Computed values

## B4 zinc monoxide(10-10) slab, 8.4-Å-thick slab
PBEsol results
ionization potential: 5.85 eV
lab value: ionisation energy = 7.82 eV ((10-10) face)

## hafnium dioxide(100) slab (P42/nmc), 5.4-Å-thick slab
rev-vdW-DF2 results
ionization potential: 5.07 eV

## moganite (silicon(IV) oxide), (001) face, 13.7-Å-thick slab
r2SCAN results
ionization potential: 7.03 eV
lab value: SiO2 (amorphous): ionisation energy = 9.4 eV

## wurtzite ZnS (P63mc), (11-20) surface, 5.8 Å film
PBE+D3 results
ionization potential: 6.28 eV
lab value: ZnS (phase not stated): ionisation energy = 7.5 eV

## vacancy-ordered double perovskite cesium hexachlorotellurate(IV), (111) face, 18.1-Å-thick slab
PBE results
ionization potential: 6.28 eV

## ordered Hf0.5Ti0.5S2(010) slab (Pc), 18.6-Å-thick slab
PBE results
ionization potential: 6.00 eV

## CaMgS2(11-20) slab (R-3m), 5.7-Å-thick slab
HSE06@PBE results
ionization potential: 4.96 eV

## SbAsO4 (P21/m), sheet, thickness 1 layer
PBEsol+D3(BJ) results
ionization potential: 6.49 eV

## zinc blende cadmium(II) telluride(110) slab (F-43m), 13.6-Å-thick slab
r2SCAN results
ionization potential: 5.54 eV
lab value: ionisation energy = 5.8 eV ((110) face)

## cubic aluminum monophosphide(110) slab, 11.6-Å-thick slab
PBEsol results
ionization potential: 5.74 eV

## CsGeBr2Cl (Cm), (010) surface, 8.0 Å film
rSCAN results
ionization potential: 6.21 eV

## monoclinic indium(II) selenide (C2/m), sheet, number of layers: 2
HSE06@PBE results
ionization potential: 5.83 eV

## GaAlAsSb (P3m1), (11-20) surface, 4.2 Å film
PBE results
ionization potential: 5.39 eV

## beta-Ag2Te (P21/c), (010) surface, 6.6 Å film
LDA results
ionization potential: 5.02 eV

## HfZrTi2O8(100) slab (I-4m2), 6.8-Å-thick slab
PBEsol results
ionization potential: 7.20 eV

## zircon-type BNbO4(110) slab, 6.7-Å-thick slab
HSE06@PBE results
ionization potential: 9.09 eV

## MnZn4Se5 (R3m), (11-20) surface, 8.2 Å film
AM05 results
ionization potential: 4.98 eV

## AlGa5As6(010) slab (Cm), 6.1-Å-thick slab
PBE results
ionization potential: 5.13 eV

## ordered GaSe0.25S0.75 (Cm), sheet, number of layers: 2
r2SCAN+rVV10 results
remark: doubtful
ionization potential: 6.12 eV

## Ba2HfO4 (I4/mmm), (001) surface, 13.5 Å film
HSE06@PBE results
ionization potential: 4.82 eV

## Al2CTe(11-20) slab (R3m), 3.6-Å-thick slab
HSE06 results
ionization potential: 5.50 eV

## ordered NbAs0.5P0.5(010) slab (Imm2), 3.4-Å-thick slab
PBE results
ionization potential: 4.91 eV

## ordered GaSe0.5S0.5 (R3m), sheet, thickness 1 layer
PBE results
remark: doubtful
ionization potential: 5.68 eV

## H5As3O10 (P-1), sheet, 2 layers
PBEsol+D3(BJ) results
ionization potential: 7.02 eV

## GeYSbTe4, neutral antimony-on-yttrium antisite in a sheet, 28-atom supercell
r2SCAN results
remark: doubtful
ionization potential: 3.95 eV

## Zn3O2S (Imm2), (100) surface, 5.2 Å film
HSE06@PBE results
ionization potential: 7.20 eV

## MgZn2Te3 (P3m1), (11-20) surface, 6.7 Å film
vdW-DF-cx results
ionization potential: 5.36 eV

## WMoS3Se (Pm), sheet, number of layers: 2
LDA results
remark: doubtful
ionization potential: 5.86 eV

## CuGaBr4 (P2/m), sheet, 3 layers
r2SCAN results
ionization potential: 5.34 eV

## zinc-blende SiGe (F-43m), (110) surface, 4.0 Å film, hydrogen-capped
PW91 results
ionization potential: 5.05 eV

## 1T-HfS2 (P-3m1), sheet, 2 layers
HSE06@PBE results
ionization potential: 6.86 eV

## HfTiO4 (C2/m), (100) surface, 10.0 Å film
WC results
ionization potential: 5.78 eV